Calculations on MgTi [P-6m2, no. 187] with PET-OMat-S (machine-learned potential) yield a ΔEf of 0.21 eV per atom.

Calculations on Ta3LaCa3O12 [R3m, no. 160] with AM05 yield a ΔEf of -3.13 eV per atom.

Calculations on W4S2Se3Te3 [P3m1, no. 156] with LDA (remark: doubtful: it includes the strain energy of another functional's geometry) yield a ΔEf of -0.46 eV per atom.

Calculations on CdMgS2O8 [Amm2, no. 38] with SevenNet-l3i5 (machine-learned potential) yield a ΔEf of -1.61 eV per atom.

Calculations on B2 CuTi [Pm-3m, no. 221] with PBE (remark: doubtful: it includes the strain energy of another functional's geometry) yield a ΔEf of -0.05 eV per atom. Experiment gives CuTi (P4/nmm) a formation enthalpy of -22.25 kJ/mol, or -0.1153 eV/atom (calorimetry).

With SevenNet-l3i5 (machine-learned potential), we obtain for Zn2Mg5O7 [Immm, no. 71] a ΔEf of -2.30 eV per atom.

Calculations on GaSb2P3 [I-4m2, no. 119] with PBE yield a ΔEf of 0.17 eV per atom.

With PBE, we obtain for AlInCuCr [P4mm, no. 99] (remark: not the ground state) a ΔEf of 0.09 eV per atom.

With LDA, we obtain for MgSnO2 [P4mm] (remark: doubtful: it includes the strain energy of another functional's geometry) a ΔEf of -1.99 eV per atom.

With MACE-MPA-0 (machine-learned potential), we obtain for Cu3GaO3 [R32] a ΔEf of -0.59 eV per atom.

Calculations on SnSrO2 [P4mm, no. 99] with r2SCAN+rVV10 yield a ΔEf of -2.16 eV per atom.

With PET-OMat-S (machine-learned potential), we obtain for In4S3Te3 [Cm, no. 8] (remark: doubtful: it includes the strain energy of another functional's geometry) a ΔEf of -0.36 eV per atom.

Calculations on GeHf5N8 [I-4, no. 82] with PBEsol (remark: doubtful: it includes the strain energy of another functional's geometry) yield a ΔEf of -1.49 eV per atom.

Calculations on VBiSe4 [Cmmm, no. 65] with MACE-MPA-0 (machine-learned potential) yield a ΔEf of -0.28 eV per atom.

With PET-OMat-S (machine-learned potential), we obtain for AlInN2 [R3m, no. 160] a ΔEf of -0.59 eV per atom.

Calculations on Ge2BiSbSe5 [R3m, no. 160] with rev-vdW-DF2 yield a ΔEf of -0.26 eV per atom.

Calculations on Cu3Ni [P4/mmm, no. 123] with PBEsol yield a ΔEf of 0.01 eV per atom.

With PBE, we obtain for Mn3Ir5C2 [Amm2] a ΔEf of 0.28 eV per atom.

Calculations on SnAg [Pm-3m, no. 221] with PBEsol yield a ΔEf of 0.07 eV per atom.

With r2SCAN, we obtain for OsMgO3 [R-3, no. 148] (remark: doubtful: it includes the strain energy of another functional's geometry) a ΔEf of -1.70 eV per atom.

Calculations on Ag3Mn2La [P6/mmm, no. 191] with revPBE (remark: doubtful: it includes the strain energy of another functional's geometry) yield a ΔEf of 0.09 eV per atom.

Calculations on NaBa3N [P63/mmc] with MS2 (remark: doubtful: it includes the strain energy of another functional's geometry) yield a ΔEf of -0.36 eV per atom.

With PBE, we obtain for SnSi7C8 [R3m, no. 160] a ΔEf of -0.06 eV per atom.

With SevenNet-l3i5 (machine-learned potential), we obtain for WBaSb2 [I4/mmm, no. 139] a ΔEf of -0.27 eV per atom.

With LDA, we obtain for LiCuH2 [P4/mmm] (remark: doubtful: it includes the strain energy of another functional's geometry) a ΔEf of -0.22 eV per atom.

Calculations on Al5PAsSb3 [R3m] with PET-OMat-S (machine-learned potential) yield a ΔEf of -0.25 eV per atom.

Calculations on Ni4SiGe [P-6m2, no. 187] with PBE (remark: doubtful: it includes the strain energy of another functional's geometry) yield a ΔEf of -0.33 eV per atom.

Calculations on SiBiI [P3m1, no. 156] with MACE-MPA-0 (machine-learned potential) (remark: doubtful: it includes the strain energy of another functional's geometry) yield a ΔEf of 0.15 eV per atom.

Calculations on InAu2Ag [F-43m, no. 216] with PBE (remark: doubtful: it includes the strain energy of another functional's geometry) yield a ΔEf of -0.07 eV per atom.

Calculations on MgGe2SnO5 [P3m1, no. 156] with SevenNet-0 (machine-learned potential) (remark: doubtful: it includes the strain energy of another functional's geometry) yield a ΔEf of -1.40 eV per atom.

With PBE, we obtain for VTaS5 [I4mm, no. 107] a ΔEf of -0.42 eV per atom.

Calculations on NaLiTaNbS6 [R3] with MACE-MPA-0+D3(BJ) (machine-learned potential) yield a ΔEf of -0.99 eV per atom.